* Ag2TiCl6 (R-3), on the lattice of Ag2ZrCl6: GW (G₀W₀@r2SCAN) theoretical band gap 3.13 eV
* Sb4S3 (R-3m), -2% biaxial strain in the (0001) plane: rev-vdW-DF2 theoretical band gap 0.00 eV
* Na4AlGaF10 (C2/m), +5.4% shear strain between [100] and [010]: rev-vdW-DF2 theoretical band gap 5.79 eV
* CaCuZn2Se4 (I-42m): SCAN+rVV10 theoretical band gap 0.00 eV
* MnPd2Al4 (R-3m), spins alternating (10-10) planes: HISS theoretical band gap 0.00 eV
* CdHgSSe (P2221): PBE0 theoretical band gap 1.57 eV
* CsFeF6 (R-3): RS-DDH theoretical band gap 5.31 eV
* MgPd5Cd2 (I4/mmm): HSE theoretical band gap 0.00 eV
* Ti3AsO2 (P-3m1), on the lattice of Ti3PO2: HISS theoretical band gap 0.00 eV
* TaRh3Co3Al (Amm2), +1.5% shear strain between [001] and [010]: r²SCAN theoretical band gap 0.00 eV
* Sc2Mo2BC2 (P1): HSE theoretical band gap 0.00 eV
* Ca2LaNbO6 (P21/c), -0.5% uniaxial strain along [001]: HSE theoretical band gap 4.82 eV
* CaB2F8 (P-3m1), +1.6% biaxial strain in the (0001) plane, other dimensions held: r2SCAN0 theoretical band gap 11.34 eV
* GeH2I2 (C2/m): r2SCANh+SOC theoretical band gap 2.75 eV
* Zr2CoAs2 (P63/mmc): r²SCAN theoretical band gap 0.00 eV
* Zr6AlCrO2 (Amm2): WC theoretical band gap 0.00 eV
* MoNi3 (Pm-3n): HSE theoretical band gap 0.00 eV
* BaPdZn3 (Pm-3m), at 6 GPa: HSEsol theoretical band gap 0.00 eV
* dry ice (carbon dioxide): rev-vdW-DF2 theoretical band gap 6.62 eV
* TiCuSiP (P4/nmm), on the lattice of ZrCuSiP: HSE12 theoretical band gap 0.00 eV
* Hg4CdSe2Te3 (R3m), on the lattice of Hg4ZnSe2Te3: HSE theoretical band gap 0.00 eV
* Xe (xenon) (Im-3m): GW (G₀W₀@PBEsol) theoretical band gap 9.52 eV; vs measured: Xe (Fm-3m): band gap 9.33 eV (limit of the j=3/2 exciton series)
* PbZrO3 (lead(II) zirconate) (R-3c): r2SCANh theoretical band gap 4.00 eV
* Kr (P63/mmc), -1% uniaxial strain along [1-100]: ωB97X theoretical band gap 12.92 eV; vs measured: unstrained Kr (solid, Fm-3m): band gap 11.61 eV